Formula, Symmetry, System, Theory, Remark, Result, experiment
Al6PAs5, #6, "biaxially strained by -4.5% in the (001) plane, cell otherwise fixed", PBEsol, -, electron effective mass m* 0.29 m0, -
SnSi2O6, C2, -, SCAN, doubtful: it includes the strain energy of another functional's geometry, formation energy -2.54 eV atom⁻¹, -
MoSTe, -, atomically thin sheet, HSE06, doubtful, ionisation energy 4.77 eV, -
ordered Mg0.25Cd0.25Zn0.5O, #6, +3.6% axial strain in the [010] direction, PBE, -, largest Mg–ligand distance in the first coordination shell 2.038 Å; average lateral strain -1.266 %, -
lutetium niobate, #65, -, PBE, -, density ρ 7.040 g/cm³; mean nearest-neighbour distance 2.024 Å; unit cell dimension a 6.884 Å; length of lattice vector b 7.084 Å; lattice parameter c 3.210 Å; average of the 6 shortest interatomic distances from the Lu site 2.216 Å, -
Zn2ScAl3O8, #166, "biaxially strained by +1.6% in the (0001) plane, cell otherwise fixed", rigid-ion Morse (force field), -, elastic strain energy 7.342 meV atom⁻¹; avg. in-plane stress (+ = tension) 7.093 GPa, -
MnZn, Pm-3m, -1% biaxial strain in the (110) plane, r2SCAN, doubtful, elastic strain energy 1.873 meV atom⁻¹; avg. in-plane stress (+ = tension) -2.216 GPa, -
3R-silver indium oxide, -, under biaxial strain of +1% in the (0001) plane, PBEsol, -, elastic strain energy 1.605 meV atom⁻¹; avg. in-plane stress (+ = tension) 1.879 GPa, -
Li2CrCoP2, #115, -, SCAN, doubtful, N(E) within ~0.2 eV of EF 0.287 states/eV per atom; spin polarisation near the Fermi level 0.63 %; largest local spin magnetic moment μ_spin 2.241 Bohr magnetons, -
gamma-gallium selenide, #160, "biaxially strained by +1.5% in the (0001) plane, cell otherwise fixed", rVV10, without LO-TO splitting, highest phonon wavenumber at q = 0 (without LO–TO splitting) 280 cm⁻¹, "unstrained GaSe (γ, R3m): highest zone-centre phonon = 307.4 cm⁻¹ (single crystal, 298 K, A1 mode, Raman scattering)"
Na3SbS4, I-43m, -, LAK, -, electron effective mass m* 0.92 m0, -
Ti4FeS8, F-43m, -, PET-OMat-S (machine-learned potential), without LO-TO splitting, highest phonon wavenumber at q = 0 (without LO–TO splitting) 367 cm⁻¹, -
cubic lanthanum dihydride, -, +1.5% axial strain in the [001] direction, PET-OMAD-S (machine-learned potential), without LO-TO splitting, highest phonon wavenumber at q = 0 (without LO–TO splitting) 849 cm⁻¹, -
In4SbBi3, #51, +4.5% shear deformation between [100] and [001], PBE, -, mean nearest-neighbour distance 3.096 Å; shortest Sb–neighbor distance in the first coordination shell 3.058 Å; largest Sb–ligand distance in the first coordination shell 3.071 Å, -
MnSnN2, P3m1, -, r2SCAN, -, total magnetic moment per atom 0.72 μB/atom, -
AgPd2AuIn2, #156, under biaxial strain of -0.8% in the (11-20) plane, PBEsol, -, N(E) within ~0.2 eV of EF 0.384 states/eV per atom; elastic strain energy 1.404 meV atom⁻¹; avg. in-plane stress (+ = tension) -1.616 GPa, -
SnGeS4, Cmmm, -, r2SCAN, -, V/N 21.7 Å³ per atom, -
WMo2VS8, #156, -, r2SCAN, -, N(E) within ~0.4 eV of EF 0.098 states/eV per atom; spin polarisation near the Fermi level -38.84 %; largest local spin magnetic moment μ_spin 0.911 Bohr magnetons, -
Bi2Te3, -, "sheet, +2% biaxial strain in its plane", SevenNet-l3i5 (machine-learned potential), -, lowest zone-center optical phonon frequency (negative if imaginary) 28.81 cm⁻¹, -
CrMnSi2, P21, -, PBE, -, shortest Mn–neighbor distance in the first coordination shell 2.284 Å; largest Mn–ligand distance in the first coordination shell 2.822 Å, -
Ag4OS, #215, -, MACE-MPA-0 (machine-learned potential), without LO-TO splitting, highest phonon wavenumber at q = 0 (without LO–TO splitting) 466 cm⁻¹, -
orthorhombic PtSi, Pnma, -, r2SCAN, -, V/N 15.1 Å³ per atom, volume = 14.79 Å³/atom (diffraction)
Ti4VCN4, #71, under biaxial strain of -1.6% in the (001) plane, PBE, -, N(E) within ~0.2 eV of EF 0.445 states/eV per atom, -
Pb2CdSeTe2, #107, under biaxial strain of +1% in the (001) plane, r2SCAN, -, out-of-plane strain ε⊥ for the (001) orientation -0.360 %, -
ordered Sc0.8In0.2N, #87, under biaxial strain of -0.8% in the (100) plane, PBE, -, lattice parameter c 4.513 Å; density ρ 5.170 g/cm³; mean nearest-neighbour distance 2.208 Å; shortest Sc–neighbor distance in the first coordination shell 2.188 Å; largest Sc–ligand distance in the first coordination shell 2.315 Å; out-of-plane strain ε⊥ for the (100) orientation 0.535 %, -
In5GaAs6, #115, at 1 GPa, r2SCAN, "doubtful: the pseudopotential, basis or grid may have caused an error; without LO-TO splitting", highest phonon wavenumber at q = 0 (without LO–TO splitting) 250 cm⁻¹, -
Sc3Al2InN6, #1, P1-ordered, LAK, doubtful: it includes the strain energy of another functional's geometry, total-energy difference E − E(ordered Cm) -5.547 meV atom⁻¹, -
SbAsTa2O8, #1, -, PBEsol, -, calculated minimum direct band gap 2.545 eV, -
TlIn2P3, #156, +3% axial strain in the [1-100] direction, SevenNet-l3i5 (machine-learned potential), -, lowest zone-center optical phonon frequency (negative if imaginary) 44.46 cm⁻¹, -
H2MnO2, -, "sheet, +2% biaxial strain in its plane", r2SCAN, -, largest local spin magnetic moment μ_spin 4.579 Bohr magnetons; elastic strain energy 3.512 meV atom⁻¹; mean in-plane stress (σxx + σyy)/2 (negative in compression) 1.557 N/m, -
Bi2RuLaO6, #146, -, MACE-MPA-0 (machine-learned potential), -, lowest zone-center optical phonon frequency (negative if imaginary) 63.67 cm⁻¹, -
CdB2HfO6, #148, -, HSE06@PBE, -, calculated bandgap energy 5.76 eV, -